* ZrN(100) with an IrO₂(110) overlayer: r2SCAN+rVV10 ideal work of separation (W_sep) 4.15 J/m2, minimum interfacial distance 1.98 Å, interfacial contact potential 3.98 eV
* BaZrO₃(100) with a FeCo(110) overlayer: r2SCAN+rVV10 minimum interfacial distance 1.95 Å, interfacial dipole 1.75 eV
* Pm-3m HoTl(110) on Fm-3m HfN(100): r2SCAN+rVV10 ideal work of separation (W_sep) 2.10 J/m2, minimum interfacial distance 2.55 Å, interfacial contact potential 1.69 eV
* I4/mmm In(001) on F-43m CuI(100), fit 4: r2SCAN+rVV10 (remark: this method failed a lab check: work of separation) ideal work of separation (W_sep) 0.545 J/m2
* CdSe/Zn0.625Mg0.375Se0.375Te0.625 on Zn0.125Cd0.875Se(001): HSE06+SOC Ec(Zn₀.₆₂₅Mg₀.₃₇₅Se₀.₃₇₅Te₀.₆₂₅) - Ec(CdSe) 1.14 eV, Ev(CdSe) - Ev(Zn₀.₆₂₅Mg₀.₃₇₅Se₀.₃₇₅Te₀.₆₂₅) -0.371 eV, computed energy gap of CdSe 1.37 eV, computed energy gap of Zn₀.₆₂₅Mg₀.₃₇₅Se₀.₃₇₅Te₀.₆₂₅ 2.14 eV
* monoclinic ZrO₂(110) with a tetragonal MoO₂(100) overlayer: r2SCAN+rVV10 minimum interfacial distance 1.79 Å, interfacial dipole 1.84 eV
* NaCl(110)/BeF₂(101̄1) junction: r2SCAN+rVV10 with HSE06 band edges Ev(NaCl) - Ev(BeF₂) 4.43 eV, Ec(NaCl) - Ec(BeF₂) 0.0522 eV
* Ta3Co (P4/mmm): DFT-r2SCAN net magnetic moment μ 0.29 μB per atom
* Al1 C2 Nb2 Zr1 (P6₃/mmc, hexagonal), partner: Zn(0001): r2SCAN+rVV10 r2SCAN+rVV10 work of adhesion Wad with Zn(0001) 3.74 J/m2
* Fd-3m PrMg2(100) on Fm-3m SrSe(100): r2SCAN+rVV10 minimum interfacial distance 2.59 Å, interfacial dipole 0.926 eV
* Bi₂Se₃(0001) with a cubic CuI(111)A overlayer: r2SCAN+rVV10 ideal work of separation (W_sep) 0.438 J/m2, minimum interfacial distance 2.39 Å, interfacial dipole -0.0108 eV
* BaMoO₃(100) with a BaNbO₃(100) overlayer: r2SCAN+rVV10 ideal work of separation (W_sep) 3.20 J/m2, minimum interfacial distance 2.07 Å, interfacial contact potential -0.805 eV
* P-3m1 MgAl2C2(0001) on Pnna SnWO4(010): r2SCAN+rVV10 with HSE06 band edges Ev(MgAl₂C₂) - Ev(SnWO₄) 1.44 eV, Ec(MgAl₂C₂) - Ec(SnWO₄) 2.19 eV
* K₀.₅Na₀.₅SbO₃/PbTiO₃ heterojunction, coherently strained to (001)-oriented GdScO₃: a dielectric-dependent hybrid+SOC (remark: this method failed a lab check: barrier for electrons) Ec(PbTiO₃) - Ec(K₀.₅Na₀.₅SbO₃) 1.89 eV
* GeAsSe(001) with a KAlF₄(001) overlayer: r2SCAN+rVV10 ideal work of separation (W_sep) 0.157 J/m2, minimum interfacial distance 3.46 Å, interfacial dipole -0.264 eV
* Ir3Ti on amorphous Al2O3: r2SCAN with HSE06 band edges (remark: a learned potential made the glass; doubtful) hole Schottky barrier 3.71 eV
* V₃Ge(100) with an Y₂C(101̄4) overlayer: r2SCAN+rVV10 ideal work of separation (W_sep) 2.61 J/m2, minimum interfacial distance 1.89 Å, interfacial contact potential -0.862 eV
* Mg₂Si(111) with a hexagonal BN(0001) overlayer: r2SCAN+rVV10 ideal work of separation (W_sep) 0.303 J/m2, minimum interfacial distance 3.13 Å, interfacial dipole -0.668 eV
* Pm-3m PaIr3(100) on P4/nmm LaCuOS(001): r2SCAN+rVV10 with HSE06 band edges (remark: this method failed a lab check: a barrier's change between two metals on one substrate) electron Schottky barrier 1.81 eV, hole Schottky barrier 1.05 eV
* Pm-3m SrTiO3(100) on Fm-3m Ba2MgWO6(100): r2SCAN+rVV10 ideal work of separation (W_sep) 2.89 J/m2, minimum interfacial distance 1.87 Å, interfacial dipole 2.48 eV
* Re(0001) on TiO2-ended BaTiO3(001) (cubic perovskite structure): r2SCAN+rVV10 vertical distance across the interface 1.88 Å
* Al1 Mn3 Ni4 (Im3̄m, cubic): DFT-r2SCAN mass density 7.20 g/cm^3, energy relative to the most stable decomposition products 26 meV atom⁻¹, cohesive energy of the solid 4.36 eV atom⁻¹, Fermi-level density of states 0.56 per eV per atom
* Co1 Ni3 (Pmma, orthorhombic): DFT-r2SCAN mass density 9.23 g/cm^3, energy relative to the most stable decomposition products 31 meV atom⁻¹, cohesive energy of the solid 4.65 eV atom⁻¹, Fermi-level density of states 1.11 per eV per atom
* CuAl2-type Zr₂Ni: DFT-r2SCAN shear modulus of elasticity 18 GPa, Young's modulus (Y) 52 GPa; vs observed: Zr2Ni (I4/mcm): Young's modulus = 76.82 GPa (polycrystal, film, nanoindentation)
* BaS₃(100) with a hexagonal CdSe(101̄0) overlayer: r2SCAN+rVV10 ideal work of separation (W_sep) 0.937 J/m2, minimum interfacial distance 2.56 Å, interfacial dipole 0.390 eV
* Te8 Zr9 (001) surface (Imm2, orthorhombic): DFT-r2SCAN surface formation energy 0.74 J/m2
* HfTi3Fe4Sb4 (P-43m): DFT-r2SCAN average volume per atom 18.3 Å3/atom
* F-43m ZnTe(110) on Fm-3m LiI(100), fit 3: r2SCAN+rVV10 ideal work of separation (W_sep) 0.259 J/m2, minimum interfacial distance 2.80 Å, interfacial dipole 0.569 eV
* Fm-3m LiF(100) on P4/nmm PrOI(001), fit 2: r2SCAN+rVV10 ideal work of separation (W_sep) 0.193 J/m2, minimum interfacial distance 3.42 Å, interfacial dipole -0.306 eV
* Dy1 P2 Sc1 (R3̄m, rhombohedral), partner: Al(111): r2SCAN+rVV10 r2SCAN+rVV10 work of adhesion Wad with Al(111) 1.19 J/m2, Wad/W_coh with Al(111) (r²SCAN+rVV10) 0.54, γ_int with Al(111) (r²SCAN+rVV10) 0.90 J/m2
* Pca21 ZrO2(100) on Fm-3m MnS(100): r2SCAN+rVV10 ideal work of separation (W_sep) 1.55 J/m2, minimum interfacial distance 2.02 Å, interfacial dipole 0.401 eV
* BaBr₂(100)/cubic C(100) junction: r2SCAN+rVV10 with HSE06 band edges Ev(BaBr₂) - Ev(C) -0.775 eV, Ec(BaBr₂) - Ec(C) -0.888 eV